Computed values

compound & symmetry & case & functional & cell volume per atom [Å³ per atom] & lab value \\
\hline
InPd & P2$_{1}$3, no. 198 & - & r²SCAN & 17.9 & - \\
Ca2PtCu & Amm2 & - & r²SCAN & 23.1 & - \\
InAu$_{3}$Cl$_{6}$ & R-3, no. 148 & - & HSEsol & 25.2 & - \\
MoOF2 & Imma & - & r2SCAN+U & 16.3 & - \\
Hg5Sb2Te3 & Pmma & no spin & r²SCAN & 35.1 & - \\
AuPaSi & I4$_{1}$md, no. 109 & - & r²SCAN & 20.6 & - \\
MgW3N6 & P63/mmc & - & r²SCAN & 9.6 & - \\
Bi$_{2}$Sn$_{3}$Pt$_{4}$ & P6$_{3}$/mmc, no. 194 & - & r²SCAN & 23.6 & - \\
AlCdKSb$_{2}$ & Cmme, no. 67 & - & r2SCAN+rVV10 & 30.2 & - \\
MnO & Pbca, no. 61 & - & r2SCAN+U & 13.9 & MnO (Fm-3m): volume 10.98 Å³/atom (diffraction) \\
Ti4MoAl5 & P4/mmm & - & r²SCAN & 15.8 & - \\
VS & Pnma & no spin & r2SCAN+rVV10 & 13.4 & VS (Pnma): volume 14.11 Å³/atom (diffraction) \\
AlCoCsF$_{6}$ & C2/m, no. 12 & - & r2SCAN+U & 14.6 & - \\
ZrGeF$_{6}$ & R3, no. 146 & - & HSE06 & 18.3 & - \\
Mn$_{2}$O$_{5}$S & I4$_{1}$/amd, no. 141 & - & r2SCAN+U+rVV10 & 12.2 & - \\
PbNiLu & P-62m, no. 189 & - & r²SCAN & 19.8 & - \\